DFT results

| Formula | Space group | Case | Functional | Remark | Result | measured |
|---|---|---|---|---|---|---|
| CdCaCl$_{4}$ | - | two-dimensional structure, uniaxial strain ε$_{yy}$ = +1.5%, y in-plane and ⊥ shortest lattice vector | PBE | - | lattice constant a 3.993 Å; lattice constant b 7.010 Å; mean distance to the nearest neighbour 2.697 Å; height between the outermost atoms 2.864 Å; shortest distance from Cl to its first shell of neighbours 2.685 Å; longest distance from Cl to its first shell of neighbours 2.791 Å | - |
| GePbCSn | P3m1 | - | PBEsol | - | density of states within about 0.2 eV of the Fermi level 0.498 states/eV per atom; mean Fermi velocity 6.663 10⁵ m/s | - |
| Zr$_{3}$Si$_{3}$N$_{8}$ | P-6 | - | r2SCAN | doubtful | hole mass (harmonic mean over directions) 3.098 m_e | - |
| TaVC$_{2}$ | R-3m | +0.75% [0001] uniaxial strain | PBE | - | volume 10 Å³ per atom | - |
| MoW$_{2}$S$_{9}$ | Cmmm | - | PBEsol | - | formation energy -0.1 eV per atom | - |
| KCNTe | Pbcm | - | PBEsol | - | formation energy -0.1 eV per atom | - |
| AsTeCl | - | two-dimensional structure | HSE06 | - | calculated smallest direct gap 2.771 eV | - |
| gallium monotelluride | - | two-dimensional structure, biaxial strain ε$_{∥}$ = +1.5% | HSE06@PBE | - | calculated band gap 1.9 eV | - |
| InGa3O6 | Cm | -1% uniaxial strain along [100] | vdW-DF2 | - | mean electron effective mass 0.16 electron masses | - |
| ZrHf$_{3}$O$_{8}$ | P-4m2 | ε$_{biax}$ = +0.8% in the (110) plane | PET-OMat-S (machine-learned potential) | - | energy relative to the unstrained cell 1.726 meV/atom; mean in-plane stress, positive in tension 2.937 GPa | - |
| HfSi8TaTiV | No. 8 | uniaxially strained by +2% along [010] | PBEsol | - | longest distance from Si to its first shell of neighbours 2.871 Å; mean transverse strain -0.641 % | - |
| CdHgZn2S4 | Cm | - | Stillinger-Weber (force field) | - | volume 22 Å³ per atom | - |
| PbSnSr$_{6}$O$_{2}$ | Fm-3m | - | SevenNet-0 (machine-learned potential) | - | longitudinal speed of sound in a polycrystal 3.670 km/s; transverse speed of sound in a polycrystal 1.968 km/s; elastic Debye temperature 215.1 K | - |
| Ge$_{2}$SbInTe$_{5}$ | P3m1 | ε$_{biax}$ = +2.4% in the (0001) plane | r²SCAN+rVV10 | - | lattice constant a 4.340 Å; lattice constant c 33.08 Å; density 6.277 g/cm³; mean distance to the nearest neighbour 2.939 Å; shortest distance from Sb to its first shell of neighbours 2.989 Å; longest distance from Sb to its first shell of neighbours 3.244 Å | unstrained Ge2SbInTe5 (trigonal, P-3m1): density = 6.4356 g/cm³ (X-ray density from lattice parameters) |
| Al$_{2}$Ni | P-3m1 | - | rev-vdW-DF2 | - | density of states within about 0.2 eV of the Fermi level 0.424 states/eV per atom | - |
| TiWSi4 | F222 | +1.6% biaxial strain in the (001) plane, other dimensions held | PBEsol | - | density of states within about 0.2 eV of the Fermi level 0.342 states/eV per atom; energy relative to the unstrained cell 7.978 meV/atom; mean in-plane stress, positive in tension 5.955 GPa | - |
| SnHfC$_{2}$O$_{8}$ | I-4m2 | at a pressure of 1.5 GPa | PET-OMat-S (machine-learned potential) | - | volume 10 Å³ per atom | - |
| barium lead oxide | Imma | +0.5% [100] uniaxial strain | PBEsol | - | volume 16 Å³ per atom | unstrained BaPbO3 (Imma): volume = 15.44 Å³/atom (diffraction) |
| rock-salt vanadium monohydride | - | - | LDA | - | density of states within about 0.2 eV of the Fermi level 0.778 states/eV per atom; mean Fermi velocity 3.170 10⁵ m/s | - |
| copper dichloride | P4/mmm | - | LDA | - | density of states within about 0.2 eV of the Fermi level 0.589 states/eV per atom; mean Fermi velocity 4.163 10⁵ m/s | - |
| fluorite-type cobalt disilicide | - | - | PW91 | - | density of states within about 0.2 eV of the Fermi level 0.353 states/eV per atom; mean Fermi velocity 7.354 10⁵ m/s | - |
| WC-type NbN | P-6m2 | at 6 GPa | PBEsol | - | volume 10 Å³ per atom | NbN (P-6m2) at ambient pressure: volume = 10.44 Å³/atom (diffraction) |
| zinc-blende ZnS | F-43m | -0.8% uniaxial strain along [110] | PBE | - | calculated smallest direct gap 1.983 eV | unstrained ZnS (β, F-43m): band gap = 3.6 eV (0 K) |
| LiNa$_{5}$S$_{6}$ | Amm2 | - | r2SCAN | - | volume 21 Å³ per atom | - |